- LaRh2B2 in I4/mmm: DFT-r2SCAN theoretical E_gap 0.00 eV
- Li2CrO3 in Immm: DFT-HSE06 cell volume per atom 8.1 Å³/atom
- CsAgCl3 in I4/mmm: r²SCAN+rVV10 magnetization M 0.00 μB per atom
- gamma-TiH in P42/mmc: phonons alone in r²SCAN, at 300 K r2SCAN electron mean free path at 300 K 5.1 nm
- KNaTeS2 in Cmc21: r²SCAN+rVV10 total (electronic + ionic) dielectric constant 13.7
- PdGeS in Pca21: r²SCAN+rVV10 magnetization M 0.00 μB per atom
- Li2CuAlSi2 in P-4m2: DFT-r2SCAN 300 K resistivity of 8-nm-wide square nanowires calculated with the r²SCAN functional 24.5 μΩ-cm
- Th2Ag2TlPb in P3m1: DFT-PBEsol logarithmic average phonon frequency ω_log 8.1 meV, London magnetic penetration depth of the defect-free crystal 94 nm, superconducting coherence length in the clean limit 2215 nm, twice the first moment of the Eliashberg function α²F(ω) 33 meV²
- PtTl in P63/mmc: DFT-PBEsol phonon-limited resistivity along the most conductive direction at 300 K 5.54 μΩ-cm, maximum-to-minimum directional resistivity ratio 1.94, ρ_ph(77 K) from Ziman's resistivity formula 1.41 μΩ-cm, phonon-limited TCR at 300 K 0.343 % per K, Drude scattering time τ at 300 K 19.7 fs, Drude plasma frequency ω_p from PBEsol 6.13 eV
- ZrTiB2C in R3m: DFT-r2SCAN calculated density 5.57 g/cm3, formation energy ΔE_cp relative to the most competing phases 75 meV atom⁻¹, cohesive energy (E_coh) 7.07 eV atom⁻¹, DOS at E_F 0.10 per eV per atom
- AcTe2F in Amm2: r²SCAN+rVV10 smallest eigenvalue of the plasma frequency tensor 0.12 eV, flat-surface absorptance averaged over the solar spectrum 45 %, plasmonic quality factor −ε_1/ε_2 at 633 nm 1.55, reflectance at 633 nm 63 %
- CeP2O7 in Pca21: DFT-r2SCAN high-frequency dielectric constant 3.36, lowest zone-center optical phonon frequency 22 1/cm, highest zone-centre phonon wavenumber with the longitudinal-optical (LO) correction 1211 1/cm, average frequency of the IR-active modes 226 1/cm
- strontium orthoplumbate in Pbam: DFT-HSE06 cell volume per atom 15.6 Å³/atom; vs observed: volume = 15.47 Å³/atom (diffraction)
- RuRhSb2 in P21/m, element: Sb: r²SCAN+rVV10, harmonic softest optical mode frequency at the Γ point (r2SCAN, negative for an unstable mode) 85 1/cm, frequency of the top phonon branch at Γ at the r2SCAN level, ignoring LO-TO splitting 247 1/cm, min. cell-doubling phonon freq. (r2SCAN, imaginary as negative) 61 1/cm, largest imaginary phonon frequency (r2SCAN, given as negative, 0 if none) 0 1/cm, maximum phonon energy ħω_max (r²SCAN) 256 1/cm, average phonon frequency ⟨ω⟩ calculated with r2SCAN 159 1/cm
- BaTaO3F in Cmc21: DFT-r2SCAN magnetization M 0.00 μB per atom
- α-niobium oxyphosphate: r²SCAN+rVV10 with independent particles and HSE06's gap, at 589 nm birefringence at 589 nm (if below the direct band gap) 0.108, sub-direct-gap refractive index n(589 nm) 1.99